Simulation summary

Compound & Space group & Case & observed & Theory & Effective mass of electrons [m0] \\
\hline
Cd4SnSiO8 & P2/m & at 6 GPa & - & LAK & 0.21 \\
monoclinic CaGa4O7 & C2/c, #15 & +1.6% uniaxial strain along [100] & - & r²SCAN & 0.37 \\
zinc-blende CdSe & F-43m, #216 & +2.4% biaxial strain in the (110) plane, other dimensions held & CdSe (F-43m): electron mass 0.119 m_e (film, doped, 10.5 nm, 4.2 K, cyclotron resonance) & mBEEF & 0.10 \\
trigonal CsKZn2As2 & P-3m1, #164 & - & - & r²SCAN & 0.09 \\